First-principles data

When Al$_{2}$PAs (space group No. 26) (uniaxial [100] strain of +1%) is calculated with GLLB-SC, the computed band gap is 2.9 eV.
When Cu2HgSnSTe3 (space group Cm) (at 1.5 GPa) is calculated with optB88-vdW, the density of states within about 0.2 eV of the Fermi level is 0.079 states/eV per atom.
We ran rVV10 on LaSbS$_{2}$F$_{2}$ (space group No. 31) and found that its volume is 20 Å³/atom.
In the lab, unstrained GaN (P63mc) shows a volume of 11.52 Å³/atom (diffraction). When zinc-blende GaN (space group F-43m) (+2.25% uniaxial strain along [111]) is calculated with TM, the volume is 12 Å³/atom.
We ran PBEsol on Cs$_{3}$RbTe$_{2}$ (space group No. 115) ((001) biaxial strain, ε = +0.75%) (remark: without LO-TO splitting) and found that its highest zone-center phonon is 79 cm-1.
When HfPd$_{2}$ (space group No. 191) is calculated with PBEsol, the volume is 17 Å³/atom.
When zinc molybdenum oxide (ZnMoO$_{4}$) (space group No. 14) ((001) biaxial strain, ε = -0.5%) is calculated with PET-OMAD-S (machine-learned potential), the energy relative to the unstrained cell is 0.046 meV/atom and the mean in-plane stress, positive in tension is -0.068 GPa.
We ran HSE06 on CuAgCoBr4 (space group I-4) (+1.5% uniaxial strain along [110]) and found that its magnetic moment is 0.4 μB/atom.
When ZrMoZn$_{4}$ (space group No. 216) is calculated with SevenNet-0 (machine-learned potential), the shear modulus (Hill average) is 37.95 GPa, the Young's modulus (Hill average) is 103.7 GPa, the elastic constant C11 is 173.4 GPa, the elastic constant C12 is 107.3 GPa, the elastic constant C44 is 41.59 GPa and the Poisson's ratio (Hill average) is 0.366.
When Cs$_{2}$SeCl$_{4}$Br$_{2}$ (space group No. 139) ((001) biaxial strain, ε = +3%) is calculated with AM05, the mean electronic relative permittivity is 3.527, the long-wavelength refractive index (mean over directions) is 1.878 and the birefringence (extraordinary less ordinary index) is 0.101.
We ran OFR2 on NbAuAl (space group No. 107) and found that its computed band gap is 0.0 eV.
We ran N12 on In$_{2}$CuGa$_{3}$O$_{6}$ (space group No. 12) (+3% equibiaxial strain in (001), other strain components zero) and found that its density of states within about 0.4 eV of the Fermi level is 0.212 states/eV per atom.